1. cubic LiIn2S4 (lithium indium sulfide) [Fd-3m, #227]: r²SCAN+rVV10 shear modulus 14 GPa, Young's modulus 39 GPa
2. LaZn2NbN4 [I-42m]: r2SCAN shear modulus 47 GPa, Young's modulus 125 GPa
3. tetragonal Sr-Au-Al compound SrAuAl3 [I4mm, #107]: r2SCAN shear modulus 41 GPa, Young's modulus 104 GPa
4. cubic Fe3ScO6 (iron scandium oxide) [Ia-3, #206]: r2SCAN shear modulus 76 GPa, Young's modulus 202 GPa
5. tetragonal Ca5Y2Te7 (calcium yttrium telluride) [I4/mmm, #139]: r²SCAN+rVV10 shear modulus 29 GPa, Young's modulus 72 GPa
6. Mg3Sb2 [P-3m1]: r²SCAN+rVV10 shear modulus 21 GPa, Young's modulus 54 GPa [experimental value: shear modulus = 15.7 GPa (resonant ultrasound spectroscopy), Young's modulus = 41 GPa (approximate value)]
7. cubic In4Sb3As [P-43m, #215]: r²SCAN+rVV10 shear modulus 23 GPa, Young's modulus 60 GPa
8. orthorhombic ErScSeS2 [Pnma, #62]: r2SCAN shear modulus 38 GPa, Young's modulus 96 GPa
9. InSb-I: r²SCAN+rVV10 shear modulus 22 GPa, Young's modulus 58 GPa [experimental value: shear modulus = 23 GPa (isotropic average), Young's modulus = 61.9 GPa (zincblende, isotropic polycrystal average)]
10. rhombohedral ZnGaAsS [R3m, #160]: r²SCAN+rVV10 shear modulus 41 GPa, Young's modulus 105 GPa
11. tetragonal MgCd2Sb6 (magnesium cadmium antimonide) [I4_122, #98]: r²SCAN+rVV10 shear modulus 15 GPa, Young's modulus 40 GPa
12. rhombohedral Ta-Ni-Al compound Ta2NiAl3 [R-3m, #166]: r2SCAN shear modulus 133 GPa, Young's modulus 321 GPa